DFT results

Zr3Co3Ge2Si (space group P-62m) by DFT-LDA → N(E) within ~0.2 eV of EF 0.791 states/eV per atom, highest spin moment of any atom 0.000 μ_B
cubic perovskite SrNbO3 (space group Pm-3m, No. 221), uniaxially strained by -1% along [110] by PET-OMAD-S (machine-learned potential) → atomic volume 13.0 A^3/atom [measured: unstrained SrNbO3 (Pnma): volume = 13.07 Å³/atom (diffraction)]